Simulation summary

Ge1 Ir1 Ni1 Si1 (Pmc2_1), uniaxial strain ε = +2.4% along [001]
functional: PBEsol
cell volume per atom: 13.7 Å3/atom

NaPb3 (P4/mmm), -0.75% biaxial strain in the (110) plane
functional: r2SCAN
cell volume per atom: 29.1 Å3/atom
experimental value: unstrained NaPb3 (Pm-3m): volume 28.93 Å³/atom (diffraction)

N2 Sr1 Zr1 (R-3m)
functional: PET-OMat-S (machine-learned potential)
cell volume per atom: 14.7 Å3/atom

Mn4 Nd6 Pd1 Pt12 (I4/mmm)
functional: PBE
cell volume per atom: 20.0 Å3/atom

In1 N4 Sc1 Y2 (R-3m)
functional: PET-MAD-S 1.6+D3(BJ) (machine-learned potential)
cell volume per atom: 13.1 Å3/atom

V2HfTa2C5 (Immm), +0.8% biaxial strain in the (010) plane
functional: PBEsol
cell volume per atom: 10.6 Å3/atom

O6 Sn1 Sr2 Ti1 (P4/mmm)
functional: AM05
cell volume per atom: 12.8 Å3/atom

trigonal Te (P3_221), uniaxial strain ε = -1.6% along [11-20]
functional: WC
cell volume per atom: 31.6 Å3/atom
experimental value: unstrained Te (P3221): volume 33.77 Å³/atom (diffraction)

CuScO2 (P63mc), at 2.5 GPa
functional: PBE
cell volume per atom: 12.0 Å3/atom
experimental value: CuScO2 (P63/mmc) at ambient pressure: volume 12.78 Å³/atom (11 K, diffraction)

ZnS (P63mc)
functional: PET-OMAD-S (machine-learned potential)
cell volume per atom: 19.2 Å3/atom
experimental value: volume 19.78 Å³/atom (16-layer polytype, diffraction)

As1 Ba1 Co2 O8 P1 (R3), -2% equibiaxial strain in (0001)
functional: PBE
cell volume per atom: 12.9 Å3/atom

Ga3 Hf3 Mo2 (P6_3/mcm)
functional: PET-OMat-S (machine-learned potential)
cell volume per atom: 17.7 Å3/atom

perovskite RbCoF3
functional: PBEsol
cell volume per atom: 13.6 Å3/atom

Ge3 N8 Si1 Sn2 (Pm)
functional: PBEsol
cell volume per atom: 13.3 Å3/atom

C1 N3 Nb3 V1 (Pmm2)
functional: PBE
cell volume per atom: 10.5 Å3/atom

Ge3Si5C4 (Pm), at 5 GPa
functional: MACE-MPA-0 (machine-learned potential)
remark: doubtful: it relaxed to a cell whose proportions differ from the given one's by over 8%
cell volume per atom: 13.3 Å3/atom